How well do first-principles methods describe C6H9BrINO (P21/c)?

Volume: calculated: r²SCAN+rVV10 11.91 Å³/atom | experiment: 12.40 Å³/atom (200 K, diffraction)